Calculated properties

| crystal | space group | system | functional | remark | result | observed |
|---|---|---|---|---|---|---|
| NiBaF6 | R-3m | +4.5% biaxial strain in (0001), no Poisson relaxation | DFT (PBEsol) | doubtful | mean electron mass 2.33 electron masses | - |
| Pt5Sn2 | P4/mmm | -1% uniaxial strain along [110] | DFT (r2SCAN) | - | computed band gap 0.00 eV | - |
| Ga2ZnS2TeSe | P1 | - | DFT (PBEsol) | - | energy of formation -0.60 eV per atom | - |
| Ni3MnFe | Cmcm | under 7.5 GPa | DFT (r2SCAN) | - | net moment 1.77 μB per atom | - |
| tetragonal MnN | - | - | DFT (r2SCAN) | - | lattice constant a 2.980 Å; lattice constant c 4.151 Å; density 6.209 g/cm³; mean distance to the nearest neighbour 2.076 Å | a = 2.994, c = 4.175 Å (synchrotron powder X-ray diffraction) |
| C6H14N4O6 | P2_1/c | +4.5% (100) biaxial strain | rVV10 | doubtful | hole mass (harmonic mean over directions) 5.432 m_e | - |
| NbKS3 | Amm2 | -3.6% axial strain in the [001] direction | optPBE-vdW | doubtful: it relaxed to a cell whose proportions differ from the given one's by over 8% | volume 24.8 Å³ per atom | - |
| Ni4La2Sb2CN | C2/m | -0.75% axial strain in the [010] direction | PET-OMAD-S (machine-learned potential) | - | energy relative to the unstrained cell 0.392 meV/atom; uniaxial stress, positive in tension -1.046 GPa | - |